Calculated properties

formula, symmetry, case, functional, remark, result, observed
trigonal WSnPtS6, "P3m1, No. 156", -, PET-OMat-S (machine-learned potential), doubtful: it includes the strain energy of another functional's geometry, formation energy -0.35 eV per atom, -
orthorhombic Pt2Ag5Au5, "Pmmm, No. 47", [010] axis strained uniaxially by -2%, r²SCAN, -, a-axis lattice constant 4.082 Å; b 4.036 Å; lattice parameter c 12.33 Å; density 15.65 g/cm3; avg. NN distance rNN 2.853 Å; minimum distance from Au to its nearest neighbors 2.830 Å, -
Au2Cu3, I4/mmm, -, GGA-PBEsol, -, formation energy -0.04 eV per atom, -
La2TaNbO8, C2, -, TASK, doubtful, mh* (harmonic average over directions) 1.936 mₑ, -
orthorhombic NbCoGe, "Pnma, No. 62", [001] axis strained uniaxially by +0.75%, GGA-PBEsol, -, electronic density of states near the Fermi level (within about 0.4 eV) 0.616 states/eV per atom; energy difference ΔE with respect to the unstrained lattice 0.575 meV per atom; stress along the uniaxial loading direction (positive for tension) 1.870 GPa, -
trigonal ZrSnS2Se2, "P-3m1, No. 164", -, PET-OMat-S+D3(BJ) (machine-learned potential), -, formation energy -0.98 eV per atom, -
ScGaBr6, Fm-3m, -, HSE, -, theoretical smallest valence-to-conduction band gap at the same k-point 1.551 eV, -
tetragonal WFeNi6, "P4/mmm, No. 123", -, PET-OMat-S (machine-learned potential), without LO-TO splitting, highest-frequency Γ mode without LO–TO splitting 260 cm⁻¹, -
orthorhombic Ga2CrTeO8, "Cmmm, No. 65", using the In2CrTeO8 cell parameters, GGA-PBEsol, -, magnetic moment 0.17 μB per atom, -
triclinic C2H8ClN5O, "P-1, No. 2", external pressure of 6 GPa, r2SCAN+D3(BJ), doubtful: the cell isn't fully relaxed, volume per atom 7.7 Å³/atom, "C2H8ClN5O (P-1) at ambient pressure: volume = 9.67 Å³/atom (120 K, diffraction)"
rock salt SnP, -, -, LDA, -, volume per atom 20.6 Å³/atom, -
orthorhombic Mg2STe, "Pmc21, No. 26", -, WC, -, volume per atom 27.4 Å³/atom, -